Computed values

1. orthorhombic ZnPt3O6 (space group #65), +1.5% uniaxial strain along [100]: PBEsol V/N 11.2 A^3/atom
2. ScBiSeTe2, sheet: r2SCAN EA 4.64 eV
3. rock-salt NaCl (space group Fm-3m): PBEsol (remark: doubtful; without LO-TO splitting) top zone-centre optical mode 167 1/cm [lab value: NaCl (Fm-3m): highest zone-centre phonon = 164 cm⁻¹ (film, far-infrared transmission)]
4. orthorhombic MnIr (space group #65): PBEsol (remark: not the ground state) formation energy 0.14 eV/atom
5. cubic ordered Hf0.75Zr0.25O2 (space group #221): MACE-MPA-0 (machine-learned potential) V/N 11.0 A^3/atom
6. rhombohedral WHfLi2O6 (space group #146), -1.5% uniaxial strain along [0001]: HSE06@PBE calculated bandgap 4.90 eV
7. Al2PAs (space group R3m): rSCAN calculated bandgap 1.72 eV
8. cubic Ni3VN (space group #221): LAK (remark: doubtful: it includes the strain energy of another functional's geometry) formation energy 0.05 eV/atom
9. MoAg (space group Cmmm), -1% uniaxial strain along [001]: rSCAN density of electronic states g(E) within roughly 0.2 eV on either side of the Fermi level 0.710 states/eV per atom, Fermi-surface average of v_F 5.744 10⁵ m/s
10. tetragonal Pb2MnCa (space group #119): PBE density of electronic states g(E) within roughly 0.2 eV on either side of the Fermi level 0.709 states/eV per atom, maximum site-projected spin moment 3.692 μB
11. soda niter (sodium nitrate), +1.5% biaxial strain in the (0001) plane: PBEsol unit-cell edge length a 5.190 Å, c-axis lattice parameter 16.17 Å, calculated density 2.246 g cm⁻³, average nearest-neighbor distance ⟨d_NN⟩ 1.492 Å, shortest O–neighbor distance in the first coordination shell 1.262 Å, maximum first-shell O–neighbour separation r_max 1.262 Å [lab value: unstrained NaNO3 (calcite type (NaNO3 structure), hexagonal cell, R-3c): a = 5.071, c = 16.818 Å (296 K); unstrained NaNO3 (nitratite, R-3c): density = 2.266 g/cm³]
12. hexagonal Os2Zr (space group #194), at 4.5 GPa: PBEsol density of electronic states g(E) within roughly 0.4 eV on either side of the Fermi level 0.901 states/eV per atom
13. pyrochlore Mn2Y2O7, +2% biaxial strain in the (110) plane, other dimensions held: PBEsol total magnetic moment per atom 0.55 μB/atom [lab value: unstrained Mn2Y2O7 (Fd-3m): saturation moment per atom = 0.4818 μB (powder, 5 K, magnetization versus field)]
14. 2H-Si0.5Ge0.5: PBE unit-cell edge length a 3.953 Å, c-axis lattice parameter 6.524 Å, calculated density 3.788 g cm⁻³, average nearest-neighbor distance ⟨d_NN⟩ 2.425 Å, minimum Si–neighbor distance d_min 2.425 Å
15. rhombohedral CdEuSTe (space group #160): HSE06 maximum site-projected spin moment 6.872 μB
16. hexagonal Mg2SbTe2 (space group #194): r2SCAN+D3(BJ) calculated bandgap 0.00 eV
17. Cd8S7Se (space group P3m1): PET-OMat-S (machine-learned potential) formation energy -0.64 eV/atom
18. tetragonal Ag2YP2 (space group #139), on the lattice of YNi2P2: PBEsol average nearest-neighbor distance ⟨d_NN⟩ 2.301 Å, mean bond length between the Ag site and its 4 nearest neighbours 2.336 Å
19. rhombohedral CrIrK6F12 (space group #166), at 4 GPa: PBE volumetric strain -8.166 %
20. monoclinic Zr3HfS2Se6 (space group #6), -1.5% uniaxial strain along [010]: SevenNet-0+D3(BJ) (machine-learned potential) strain energy E_s 1.433 meV atom⁻¹, uniaxial stress σ (positive in tension) -1.311 GPa
21. monoclinic Zn5Ni4Pt (space group #12), +3% uniaxial strain along [100]: PBE uniaxial stress σ (positive in tension) 3.299 GPa
22. rhombohedral ordered Ga0.2Al0.8As (space group #160): GFN1-xTB (tight binding) V/N 22.1 A^3/atom
23. hexagonal titanium dioxide (space group #194): PBE (remark: doubtful) hole effective mass (harmonic mean over directions) 1.465 mₑ [lab value: TiO2 (anatase, I41/amd): hole mass = 0.8 m_e (298 K)]
24. monoclinic ZnMnSi2O6 (space group #15): PBE+U formation energy -2.72 eV/atom